DFT results

* NbP$_{2}$ (niobium diphosphide) (C2/m, no. 12), biaxial ε$_{∥}$ = -3%, (010) plane: SG4 energy relative to the unstrained cell 38.61 meV/atom, mean in-plane stress, positive in tension -13.23 GPa
* AuPd$_{5}$P (P4/mmm, no. 123): WC density of states within about 0.2 eV of the Fermi level 0.478 states/eV per atom
* TiSiC$_{2}$ (P6$_{3}$mc, no. 186): DFT-LDA (remark: doubtful: it includes the strain energy of another functional's geometry) formation energy -0.08 eV/atom
* Ca2VO4 (I-42d), spins ferromagnetic: r2SCAN meta-GGA calculated band gap 0.34 eV
* AlCu$_{3}$Mn$_{4}$ (Immm, no. 71), at 3 GPa: r2SCAN meta-GGA volume 11.2 Å³/atom
* CoFe$_{3}$Si$_{4}$ (R3, no. 146), biaxial ε$_{∥}$ = +2.4%, (0001) plane: r2SCAN meta-GGA magnetic moment 0.42 μB/atom
* C$_{14}$H$_{16}$Cl$_{2}$N$_{2}$O$_{6}$ (P$\bar{1}$, no. 2), at 1.5 GPa: r2SCAN+D3(BJ) (remark: doubtful) lattice constant c 11.48 Å, change in volume -8.434 % [experiment: C14H16Cl2N2O6 (P-1): a = 4.966, b = 7.477, c = 11.845 Å (single crystal, 180 K, single-crystal X-ray diffraction, on the paper's own axes)]
* C$_{4}$H$_{4}$FN$_{3}$O (P2$_{1}$/c, no. 14), at 2 GPa: rVV10 electron effective mass 3.28 m_e
* Sc$_{2}$TlRbTe$_{4}$ (P$\bar{6}$m2, no. 187): WC (remark: doubtful: it includes the strain energy of another functional's geometry) formation energy -1.06 eV/atom
* TiMn2S6 (C2/m), at 1 GPa: r2SCAN+rVV10 volume 18.4 Å³/atom
* Cu$_{3}$SeF$_{8}$ (C222, no. 21), constrained to the Cu$_{3}$TeF$_{8}$ lattice: r2SCAN meta-GGA density of states within about 0.4 eV of the Fermi level 0.296 states/eV per atom, spin polarisation near the Fermi level -97.34 %, largest spin moment on one atom 0.374 μB
* C$_{16}$H$_{2}$Br$_{2}$F$_{10}$N$_{4}$ (P$\bar{1}$, no. 2): HISS calculated band gap 3.27 eV
* Mn$_{2}$GeI$_{6}$ (C2/m, no. 12): optB88-vdW+U largest spin moment on one atom 4.583 μB
* CuAlTe$_{2}$ (copper aluminium ditelluride) (P4$_{2}$/m, no. 84): SCAN calculated band gap 1.85 eV [experiment: CuAlTe2 (chalcopyrite, I-42d): band gap 2.06 eV (300 K)]
* Mn5Cu (Cmmm): PBEsol+SOC density of states within about 0.4 eV of the Fermi level 1.228 states/eV per atom, largest spin moment on one atom 3.266 μB, largest orbital moment on one atom, in size 0.010 μB
* PtScSi (I4$_{1}$md, no. 109), constrained to the GdPtSi lattice: LDA+U+SOC density of states within about 0.2 eV of the Fermi level 0.698 states/eV per atom